OsSb2 (space group Pnnm) by OFR2 -> average volume per atom 21.4 A^3/atom; vs lab value: volume = 21.24 Å³/atom (298 K, diffraction)
gallium sesquiselenide (space group No. 109), (001) biaxial strain, ε = -1.2% by DFT (LDA) -> ΔE vs. the undeformed cell 1.979 meV/atom, mean in-plane normal stress in the tension-positive convention -1.008 GPa
Mo2STe3 (space group No. 164), ε_biax = -3% in the (0001) plane, all other strains zero by BEEF-vdW (remark: without LO-TO splitting) -> ω_max(Γ) 402 cm^-1
CdBeGeS2O2 (space group No. 5) by MACE-MPA-0+D3(BJ) (machine-learned potential) -> GH 33.93 GPa, VRH-averaged elastic modulus E 88.54 GPa, highest Γ-point phonon frequency of the simulation cell 749.4 cm^-1, enthalpy of mixing ΔH_mix from the I-4 end members BeCdGeO4 and BeCdGeS4 36.42 meV/atom, Poisson's ratio νH in the Hill approximation 0.305, longitudinal sound velocity vl (polycrystalline) 5.226 km s⁻¹
MgTaZn (space group P4/nmm) by DFT (LDA) -> average volume per atom 16.7 A^3/atom
SrHN (space group No. 107) by DFT-PBEsol -> second-order elastic constant C13 25.26 GPa, second-order elastic constant C33 134.9 GPa, second-order elastic constant C44 8.11 GPa, Poisson's ratio νH in the Hill approximation 0.323
FeZn (space group Pm-3m) by hybrid DFT (HSE06) -> calculated E_gap 0.00 eV
K4H3F (space group No. 139), P = 3 GPa by PET-MAD-S 1.6 (machine-learned potential) -> average volume per atom 18.6 A^3/atom
ZnCdSSe (space group No. 8) by r2SCAN+D3(BJ)-ATM -> one-third of the trace of the high-frequency dielectric tensor 5.948, n_avg (long-wavelength limit, mean over directions) 2.439
Zn2MgBa (space group No. 225) by DFT-PBEsol (remark: without LO-TO splitting) -> ω_max(Γ) 156 cm^-1
PtRu3 (space group No. 221) by DFT-PBEsol -> average volume per atom 13.7 A^3/atom
Ti2MoAlN2 (space group Imm2), at 4 GPa by DFT (LDA) -> average volume per atom 11.4 A^3/atom
Sc2S3 (space group C2/m) by PET-OMAD-S (machine-learned potential) (remark: without LO-TO splitting) -> ω_max(Γ) 350 cm^-1
LiSe8 (space group C2) by DFT-PBEsol -> N(E) within ~0.2 eV of EF 0.227 states/eV per atom
ZnHg2MgTe4 (space group No. 25) by hybrid DFT (HSE06) -> average volume per atom 33.3 A^3/atom
AlRu2Nb (space group No. 225), [001] axis strained uniaxially by -0.8% by hybrid DFT (HSE06) -> lowest optical-branch frequency at the BZ center (negative for an imaginary mode) 211.7 cm^-1